Calculated properties

Compound, Symmetry, Case, Functional, Atomic volume [Å^3/atom], measured
zinc-blende CdTe, F-43m, -0.5% biaxial strain in the (001) plane, DFT-PBE, 35.7, unstrained CdTe (F-43m): volume 34.01 Å³/atom (diffraction)